PBEsol gives CuNaI2 [R-3m] a direction-averaged hole mass m_h (harmonic mean) of 0.957 m_0. rigid-ion Morse (force field) gives GeSi3O8 [Cmmm] a mean atomic volume of 9 A^3/atom. PBEsol predicts that AlGa2P3 [P3m1] (biaxially strained by +2.4% in the (0001) plane) has a relative change in the (0001) interplanar spacing of -1.121 %. LDA predicts that trigonal selenium [P3_221] (strained +4.5% in shear between [1-100] and [0001]) (remark: without LO-TO splitting) has a top zone-centre optical mode of 203 cm^-1. Measurements on unstrained Se (chain-structured selenium, P3121) find a highest zone-centre phonon of 236 cm⁻¹ (powder, Raman spectroscopy). SevenNet-0 (machine-learned potential) predicts that NbTaN2 [P-6] has a formation energy of -0.9 eV atom⁻¹. PBEsol predicts that Zn2SnO3 [P3m1] has a formation energy of -1.2 eV atom⁻¹. PBE predicts that fluorite-type Ga2Pt has a B_0 of 110 GPa. SevenNet-l3i5 (machine-learned potential) predicts that Ga7Sb2As5 [R3m] (remark: without LO-TO splitting) has a top zone-centre optical mode of 232 cm^-1. LDA predicts that FeNi [C2/m] (biaxially strained by +0.75% in the (001) plane) has a DOS within ~0.2 eV of E_F of 0.839 states/eV per atom, a Fermi velocity averaged over the Fermi surface of 3.128 10⁵ m/s, a degree of spin polarisation around E_F of -62.22 % and a largest local magnetic moment (spin contribution) of 2.691 μ_B. In experiments on unstrained Fe0.5Ni0.5 (alloy, Fm-3m), the ordered moment is 2.54 μB (single crystal, for Fe, 300 K, disordered, neutron scattering). PBE predicts that Li3PSeS3 [Amm2] has a formation energy of -0.9 eV atom⁻¹. PET-OMat-S (machine-learned potential) predicts that AuCuSbBi [P3m1] (remark: without LO-TO splitting) has a top zone-centre optical mode of 178 cm^-1. PBEsol gives rock salt lanthanum arsenide a formation energy of -1.6 eV atom⁻¹. As measured, LaAs (Fm-3m) has a formation enthalpy of -73 kcal/mol (NaCl structure). PBEsol predicts that TiZrHf2Si4 [Pmm2] has a DOS within ~0.2 eV of E_F of 0.420 states/eV per atom. PBE gives Mn3CdLi2O8 [R-3m] (biaxially strained by +3% in the (11-20) plane) a mean atomic volume of 12 A^3/atom. LDA predicts that Zn2Ca [Imma] (at p = 3 GPa) has a DOS within ~0.2 eV of E_F of 0.479 states/eV per atom. PBEsol predicts that ZrHfSi2O8 [C222] (lattice fixed to that of HfZrTi2O8) has a ⟨d_NN⟩ of 1.891 Å and an average Si-site bond length (6 nearest neighbors) of 1.905 Å. PBEsol gives AlGa2InO6 [R3] ((0001) biaxial strain, ε_∥ = +2.4%, ε_⊥ = 0) a lowest optical-branch frequency at the BZ center (negative for an imaginary mode) of 138.6 cm^-1, a ⟨ε_∞⟩ of 4.472, a mean long-wavelength refractive index of 2.115 and a signed birefringence (n_ε − n_ω) of -0.036. r2SCAN+rVV10 predicts that HfMoSe3Te [P3m1] (+2.25% shear strain between [11-20] and [0001]) has a ⟨d_NN⟩ of 2.637 Å, a d_min(Te–first shell) of 2.871 Å and a longest center-to-vertex distance in the Te coordination polyhedron of 2.879 Å. PBEsol gives diamond-cubic germanium [Fd-3m] a DOS within ~0.2 eV of E_F of 0.018 states/eV per atom, a G_Hill of 47.47 GPa, an aggregate Young's modulus Y (VRH) of 115.7 GPa, an elastic stiffness c11 of 115.3 GPa, an elastic stiffness c12 of 45.12 GPa and an elastic stiffness c44 of 58.14 GPa. Experiment gives it a shear modulus of 55.3 GPa, a Young's modulus of 130.3 GPa (298 K, quasi-isotropic), a C11 of 129 GPa (diamond), a C12 of 48.3 GPa (single crystal, 298 K, adiabatic) and a C44 of 66.7 GPa (diamond, 298 K). rSCAN predicts that NbCrCN [P3m1] (on the lattice of NbMoCN) (remark: doubtful) has a DOS within ~0.2 eV of E_F of 0.514 states/eV per atom and a Fermi velocity averaged over the Fermi surface of 2.303 10⁵ m/s. r²SCAN predicts that Sb2RuCoO6 [P4mm] (at p = 4 GPa) has a DOS within ~0.2 eV of E_F of 0.314 states/eV per atom. PET-MAD-S 1.6 (machine-learned potential) gives Al3B5Si [Amm2] (remark: without LO-TO splitting) a top zone-centre optical mode of 937 cm^-1. PBEsol+U predicts that B3 zinc(II) oxide has a computed band-gap energy of 1.1 eV. In experiments on it, the band gap is 3.27 eV (zinc blende). HSE06@PBE gives zirconium orthosilicate [I4_1/amd] (biaxially strained by -0.75% in the (001) plane) a computed lowest direct bandgap of 7.320 eV. r²SCAN gives SnCoNa2O4 [C2/m] (biaxially strained by -1% in the (001) plane) a lattice constant a of 10.70 Å, a b-axis length of 3.082 Å, a cell parameter along the c axis of 5.493 Å, a ρ of 5.348 g/cc, a ⟨d_NN⟩ of 2.152 Å and a d_min(Co–first shell) of 2.104 Å. PET-MAD-S 1.6 (machine-learned potential) gives AlGa4BiN6 [P3m1] an elastic stiffness c11 of 311.1 GPa, an elastic stiffness c12 of 110.0 GPa, an elastic stiffness c13 of 78.80 GPa, an elastic stiffness c33 of 304.4 GPa and an elastic stiffness c44 of -27.96 GPa. PBEsol predicts that NbZrHf2O8 [Pmm2] (uniaxial [100] strain of +2%) has a mean atomic volume of 11 A^3/atom. HSE06@PBE gives SrZnO2 [P3m1] (at 0.5 GPa) a computed lowest direct bandgap of 2.781 eV. Experimentally, SrZnO2 (Pnma) has a band gap of 3.95 eV (nanostructure, optical absorption edge). mBJ gives ZnSnO2 [P4mm] (remark: doubtful) a direction-averaged hole mass m_h (harmonic mean) of 1.820 m_0. PET-OMAD-S (machine-learned potential) predicts that Ge2C [Fd-3m] has a B_0 of 57 GPa. r²SCAN gives Ga5AlN6 [R3] a lattice constant a of 5.497 Å, a cell parameter along the c axis of 15.48 Å, a ρ of 5.651 g/cc and a ⟨d_NN⟩ of 1.923 Å. PET-OMat-S (machine-learned potential) predicts that iron palladium [R-3m] has a mean atomic volume of 14 A^3/atom.